DFT results

PET-MAD-S 1.6 (machine-learned potential) gives orthorhombic Hf3Mo in Immm, No. 71 a G_VRH of 57.52 GPa, an isotropic Young's modulus in the Voigt–Reuss–Hill (VRH) scheme of 147.5 GPa, a Poisson's ratio (Voigt–Reuss–Hill average) of 0.282, a polycrystalline longitudinal sound velocity of 3.844 km/s, a polycrystalline transverse sound velocity of 2.117 km/s and a θD from the mean sound velocity of 257.0 K.
LDA gives tetragonal osmium(VIII) oxide in I-42m, No. 121 an atomic volume of 14.2 Å^3/atom. In the lab, OsO4 (C2) shows a volume of 16.43 Å³/atom (diffraction).
GGA-PBEsol predicts that ZnS in P63mc (+0.5% uniaxial strain along [1-100]) has a softest optical mode frequency at q = 0 (negative if unstable) of 17.54 cm-1.
optB88-vdW gives rock-salt NbC in Fm-3m (+2.25% uniaxial strain along [111]) an atomic volume of 11.6 Å^3/atom. Measurements on unstrained NbC (Fm-3m) find a volume of 11.16 Å³/atom (diffraction).
r²SCAN predicts that cubic IrRu in Pm-3m, No. 221 has a density of 16.57 g/cm^3, a mean nearest-neighbor separation of 2.672 Å, a cell length a of 3.086 Å and a ⟨d⟩ from the Ru site to its 8 NNs of 2.672 Å.
rVV10 predicts that monoclinic Sr2SnI6 in C2/m, No. 12 ((001) plane strained biaxially by -1.5%) has an energy relative to the unstrained structure of 1.670 meV/atom and an average in-plane stress (σxx + σyy)/2 (tensile > 0) of -0.407 GPa.
HSE gives orthorhombic BeHgZnSe3 in Imm2, No. 44 (fixed BeHgZnS3 cell) a mean nearest-neighbor separation of 2.282 Å and an average Se-site bond length (first coordination sphere) of 2.310 Å.
SCAN+rVV10 gives tetragonal TaNb6VSe4 in I4mm, No. 107 a calculated band gap of 0.00 eV.
PET-OMAD-S (machine-learned potential) predicts that tetragonal Mo2GeSi3 in P4/mmm, No. 123 has a ΔEf of -0.49 eV atom⁻¹.
rVV10 gives PtNiO4 in C2/m an atomic volume of 11.0 Å^3/atom.
r²SCAN0 gives tetragonal AuCuAl2Se4 in I-4, No. 82 (+2.25% shear, axes [100] and [001]) a calculated band gap of 2.66 eV.
HSE gives L12 Ni3Co in Pm-3m a D(E) averaged from about 0.2 eV below to about 0.2 eV above EF of 0.750 states/eV per atom, a spin polarization near the Fermi level of -75.62 % and a maximum spin magnetic moment on a single atom of 2.135 Bohr magnetons. Experimentally, Ni3Co (Fm-3m) has an ordered moment of 1.9 μB (for Co, neutron diffraction).